DFT results

With HSE06, we obtain for Ta4AuC2P (P-6m2) a volume of 14.0 Å³ per atom.
Calculations on InB3P4 (P-4m2) with PBEsol yield a volume of 14.3 Å³ per atom.
With LDA, we obtain for YFAt2 (Cm) a volume of 28.1 Å³ per atom.
With LAK, we obtain for CdGeN2 (cadmium germanium nitride) (I-4m2) a volume of 21.5 Å³ per atom.
Experimentally, LiBeSb (P63mc) has a volume of 16.78 Å³/atom (diffraction). Calculations on LiBeSb (F-43m) with PET-MAD-S 1.6 (machine-learned potential) yield a volume of 18.1 Å³ per atom.
With PBEsol+D3, we obtain for BSi2P (I-42d) (at 8 GPa) a volume of 14.4 Å³ per atom.
Measurements on unstrained ZnS (P63mc) find a volume of 19.81 Å³/atom (diffraction). Calculations on wurtzite zinc sulfide (P63mc) (-3% uniaxial strain along [1-100]) with PET-OMAD-S+D3(BJ) (machine-learned potential) yield a volume of 18.5 Å³ per atom.
Calculations on Hf2GeS4Se2 (Cm) (-1.5% uniaxial strain along [010]) with r²SCAN+D3(BJ) yield a volume of 23.1 Å³ per atom.
Calculations on ordered Cs2PtSTe0.5Se0.5 (Cm) (at 4 GPa) with PBEsol yield a volume of 27.8 Å³ per atom.
Calculations on Xe (xenon) (Pm-3n) with r²SCAN+D3(BJ)-ATM+SOC yield a volume of 65.8 Å³ per atom.
With HSE06, we obtain for AlZnAu2Mg (P3m1) a volume of 18.3 Å³ per atom.
With optPBE-vdW, we obtain for ZnNiRuSc (Pmmm) a volume of 14.5 Å³ per atom.
As measured, unstrained Bi2O3 (P21/c) has a volume of 16.51 Å³/atom (diffraction). Calculations on α-bismuth oxide (P21/c) (-0.8% biaxial strain in the (001) plane) with r2SCAN yield a volume of 16.5 Å³ per atom.
With PBEsol, we obtain for ordered Mg0.4Zn0.2Cd0.4S0.4Te0.6 (Cm) a volume of 28.1 Å³ per atom.
Calculations on MgCd2HgTe4 (Pm) (at 2 GPa) with r2SCAN yield a volume of 33.4 Å³ per atom.
Calculations on NaHS (sodium hydrosulfide) (P21/m) with AM05 yield a volume of 17.2 Å³ per atom.
With AM05, we obtain for Rb2CsAt3 (P-3m1) (+0.5% biaxial strain in the (0001) plane) a volume of 58.6 Å³ per atom.
Calculations on IrLiTe2 (R-3m) with r²SCAN+D3(BJ) yield a volume of 22.5 Å³ per atom.
Calculations on AuTa4 (Fmmm) (-3% biaxial strain in the (010) plane) with PET-OMAD-S (machine-learned potential) yield a volume of 17.1 Å³ per atom.
With PBEsol, we obtain for Mg2NbAu3 (P4/mmm) a volume of 17.1 Å³ per atom.
With r2SCAN, we obtain for ordered HgSn0.5Si0.5As2 (I-4) (-1% biaxial strain in the (001) plane) a volume of 26.0 Å³ per atom.
With optB88-vdW, we obtain for TeSe2 (C2) (-3% uniaxial strain along [010]) (remark: doubtful: it relaxed to a cell whose proportions differ from the given one's by over 8%) a volume of 28.9 Å³ per atom.
With r2SCAN, we obtain for BaSrNI (P63mc) a volume of 29.4 Å³ per atom.
With r2SCAN, we obtain for Ba2Ag2SO3 (Fmmm) a volume of 19.3 Å³ per atom.
Calculations on ordered SbSeI0.25Cl0.75 (Cm) with r²SCAN+D3(BJ) yield a volume of 29.8 Å³ per atom.
Calculations on BiSnCu (F-43m) (at 1.5 GPa) with HSE12 yield a volume of 23.8 Å³ per atom.
With HSE06, we obtain for ordered Hf0.5Zr0.5Mn2 (F-43m) (-0.5% uniaxial strain along [110]) (remark: doubtful) a volume of 18.1 Å³ per atom.
With BEEF-vdW, we obtain for CoTe5 (P2/m) (at 3 GPa) a volume of 27.6 Å³ per atom.
Calculations on LiNbO3-type ZnSnO3 (R3c) with r²SCANh yield a volume of 11.2 Å³ per atom.
With PBEsol, we obtain for Bi2Pd8PtNi (C2/m) (at 4.5 GPa) a volume of 15.3 Å³ per atom.
Calculations on Ba3Mg2Cu2As4 (P-3m1) with PBE0 yield a volume of 25.9 Å³ per atom.
With LDA, we obtain for ordered SnS1.5Te0.5 (P3m1) a volume of 23.6 Å³ per atom.